DFT results

ordered WGe0.5Si1.5 (Cm, No. 8) by MACE-MPA-0 (machine-learned potential) => bulk modulus B0 273 GPa
hexagonal gadolinia (P-3m1, No. 164) by PBE => largest on-site spin moment 6.772 μB
CdZn2O3 (P3m1, No. 156) by PBE => heat of formation -1.25 eV per atom
tetragonal bilayer strontium ruthenate by TPSS (remark: doubtful: it includes the strain energy of another functional's geometry) => heat of formation -2.02 eV per atom
FeCoPdNi (Pmmm, No. 47) by PBEsol => magnetic moment per atom 1.41 μB per atom [experiment: Fe0.25Co0.25Ni0.25Pd0.25 (alloy, Fm-3m): saturation moment per atom 1.458 μB (50 K, isothermal magnetization curve)]
CdCl2-type nickel(II) chloride by PBE+D3(BJ) => directional harmonic mean hole mass ⟨1/mh*⟩⁻¹ 1.241 m_e, largest on-site spin moment 1.444 μB [experiment: ordered moment 2.11 μB (CdCl2 type, for Ni)]
Cd2GeSiO6 (R3, No. 146) by PBEsol => static dielectric constant κ 13.1
ZnGeN2 (zinc germanium nitride) (Pmc21, No. 26) by PBEsol => V/N 11.4 Å³/atom [experiment: ZnGeN2 (Pna21): volume 11.40 Å³/atom (diffraction)]
Ag3Cu3Sb2 (Pmm2, No. 25) by LDA => cell parameter a 4.246 Å, lattice parameter b 5.656 Å, length of lattice vector c 5.450 Å, density 9.614 g/cm³, mean NN distance 2.662 Å
Ga2PAs (P-4m2) by PET-OMat-S (machine-learned potential) => heat of formation -0.37 eV per atom
CaAl2Si2 (P-3m1, No. 164) by SevenNet-l3i5 (machine-learned potential) => V/N 21.2 Å³/atom [experiment: volume 21.11 Å³/atom (diffraction)]
TiHfCN (R3m), +2.25% shear strain between [1-100] and [0001] by PBEsol => electronic DOS in a window of about ±0.2 eV centered on the Fermi energy 0.295 states/eV per atom, mean Fermi speed 6.691 10⁵ m/s, energy difference ΔE with respect to the unstrained lattice 3.584 meV/atom, shearing stress 4.720 GPa
Al2GaP2As (P3m1) by PBE0 => calculated minimum direct band gap 3.060 eV
Ge (Ia-3) by PBE => longitudinal sound velocity vl (polycrystalline) 4.466 km/s, transverse acoustic velocity vT in polycrystalline form 2.646 km/s, Debye temperature ΘD from the average sound velocity 311.3 K [experiment: Ge (Fd-3m): longitudinal speed of sound 5400 m/s (low frequency), transverse speed of sound 3.18 km/s (298 K, quasi-isotropic); Ge (diamond, Fd-3m): Debye temperature 360 K (mean value)]
Hf3SnS8, 2D sheet by PBE => electron affinity χ 6.43 eV
Sr2ZrHfO6 (Amm2), at 2 GPa by PBE => maximum first-shell O–neighbour separation r_max 2.106 Å, ΔV/V -1.317 %
KEuHfWO6 (F-43m, No. 216), P = 3 GPa by PBEsol (remark: doubtful) => electronic DOS in a window of about ±0.2 eV centered on the Fermi energy 0.296 states/eV per atom, spin polarization near the Fermi level 30.26 %
zinc-blende indium phosphide by r²SCAN => V/N 25.7 Å³/atom [experiment: volume 25.03 Å³/atom (diffraction)]
ZnCdGa4O8 (F-43m, No. 216), -3% isotropic strain within the (001) plane by PBEsol => V/N 10.7 Å³/atom
GaAlNAs (P3m1, No. 156) by PBEsol+D3(BJ) => electronic DOS in a window of about ±0.2 eV centered on the Fermi energy 0.081 states/eV per atom
TiWZn6 (P4/mmm) by LDA => electronic DOS in a window of about ±0.2 eV centered on the Fermi energy 0.348 states/eV per atom
RuBi2 (Pnnm, No. 58) by r²SCAN => V/N 24.1 Å³/atom
Ba2Sn (Pnma, No. 62) by MACE-MPA-0 (machine-learned potential) => V/N 43.4 Å³/atom
Na2O (sodium oxide) (Pn-3m, No. 224) by PBEsol => lowest q = 0 optical phonon frequency ν_opt (minus sign if imaginary) -27.96 cm-1
MgCd2Te3 (P3m1, No. 156), uniaxially strained by -2.4% along [11-20] by PBEsol => avg. transverse strain εT 0.810 %
gray selenium (Se), -2% isotropic strain within the (11-20) plane by PBE+D3(BJ) => cell parameter a 4.022 Å, length of lattice vector c 5.033 Å, density 5.466 g/cm³, mean NN distance 2.436 Å, shortest Se–neighbor distance in the first coordination shell 2.436 Å, maximum first-shell Se–neighbour separation r_max 2.446 Å [experiment: unstrained Se (grey, P3121): density 4810 kg/m³; unstrained Se (trigonal (A8), P3121): a = 4.364, c = 4.959 Å]
PbAs2S4 (Pnma, No. 62), uniaxially strained by -2.25% along [001] by PBE => calculated minimum direct band gap 0.910 eV
Cr3MnAs4 (P2/m) by PBEsol => V/N 15.2 Å³/atom
SrCaGe (Pnma) by PBEsol => V/N 29.7 Å³/atom [experiment: volume 30.77 Å³/atom (diffraction)]
demicheleite-(Cl) (bismuth sulfochloride), +1% biaxial (001) strain at constant perpendicular cell length by r2SCAN+D3(BJ) => mean NN distance 2.707 Å, shortest Cl–neighbor distance in the first coordination shell 2.904 Å, maximum first-shell Cl–neighbour separation r_max 2.904 Å
Mn3Ni3Sn2 (P4mm, No. 99) by PET-OMat-S (machine-learned potential) => bulk modulus B0 96 GPa
Y2Ti2O5S2 (YTOS) (I4/mmm, No. 139), P = 8 GPa by HSEsol => calculated minimum direct band gap 1.755 eV [experiment: Y2Ti2O5S2 (Ruddlesden-Popper type layered perovskite, tetragonal, I4/mmm) at ambient pressure: band gap 1.9 eV (powder, UV-vis diffuse reflectance spectroscopy)]